First-principles data

AgK₃Cl₆ in P2₁/c, monoclinic | HSEsol | calculated band gap Eg 1.53 eV
Pd₃Ba₂O₄Br₂ in I4/mmm, tetragonal | HSE06 | calculated band gap Eg 0.25 eV
LuBi(BO3)2 in C2/m | HSE06 | calculated band gap Eg 4.88 eV
Rh₃TiH in Pm-3m, cubic | r²SCAN | calculated band gap Eg 0.00 eV
Ti₃O in P6₂22, hexagonal | r²SCAN | calculated band gap Eg 0.00 eV
TlMn₂SbTe in P3m1, trigonal | r²SCAN | calculated band gap Eg 0.23 eV
BiAl2I7 in P21/m | HSE06 | calculated band gap Eg 1.36 eV
NaAsTeSe in Cc, monoclinic | HSE06 | calculated band gap Eg 0.94 eV
MoCuI₄ in Pmc2₁, orthorhombic | HSE06+D3 | calculated band gap Eg 2.07 eV
CaLuCuS3 in R3m | HSEsol | calculated band gap Eg 1.76 eV
HfBaF₆ in Cmme, orthorhombic | HSE06 | calculated band gap Eg 9.55 eV
ZnTe in P6₄22, hexagonal | HSE06 with spin-orbit coupling | calculated band gap Eg 1.27 eV; vs observed: ZnTe (F-43m): band gap = 2.26 eV
MoVO₅ in P4/n, tetragonal | HSE06+D3 | calculated band gap Eg 1.74 eV; vs observed: optical gap = 0.9 eV (direct allowed plot, lower of two edges, photoacoustic spectroscopy)
AgCs₂Sb in Cmcm, orthorhombic | HSEsol | calculated band gap Eg 1.28 eV
Cu₂CaO₄ in Cmmm, orthorhombic | r²SCAN | calculated band gap Eg 0.59 eV
SnBaTl₂Te₄ in I-42m, tetragonal | HSE06 | calculated band gap Eg 0.84 eV
VCuCs₂Te₄ in Fddd, orthorhombic | PBE | calculated band gap Eg 0.39 eV
ScTl₃F₆ in P2₁/c, monoclinic | HSE06 | calculated band gap Eg 4.98 eV
Al₄Zn₅Mo₃ in I4/mmm, tetragonal | r²SCAN | calculated band gap Eg 0.00 eV
perovskite SrGeO₃ | r²SCAN | calculated band gap Eg 0.87 eV; vs observed: band gap = 2.7 eV (cubic perovskite)
KDP (KH₂PO₄) in I-42d, tetragonal | DD-r2SCANH | calculated band gap Eg 10.34 eV; vs observed: optical gap = 7.0 eV (approximate one-photon absorption edge)
Li6Zn4O7 in R3 | HSE06 | calculated band gap Eg 3.97 eV
Rh₂TlSbO₆ in R-3, rhombohedral | r2SCAN+rVV10 | calculated band gap Eg 2.04 eV
LuRbSiO₄ in P2₁, monoclinic | HSE06 | calculated band gap Eg 6.24 eV
MgSn2F6 in Pnnm | PBE | calculated band gap Eg 4.33 eV
InLi₃ in P6₃/mmc, hexagonal | PBE | calculated band gap Eg 0.00 eV
BiF3 in R-3 | DD-r2SCANH with spin-orbit coupling | calculated band gap Eg 8.30 eV
Ni₂Li₃Si₂ in R-3m, rhombohedral, without spin polarization | r²SCAN | calculated band gap Eg 0.00 eV
Ga₂Mn₆HfGe₄ in P6/mmm, hexagonal | PBE | calculated band gap Eg 0.00 eV
PdNiHg₂S₄ in C2/c, monoclinic | r2SCAN+rVV10 | calculated band gap Eg 0.75 eV
KVF3 in P63/m | PBE | calculated band gap Eg 1.40 eV
hexagonal TiBaO₃ | HSE06 | calculated band gap Eg 3.36 eV; vs observed: TiBaO3 (tetragonal, P4mm): band gap = 3.3 eV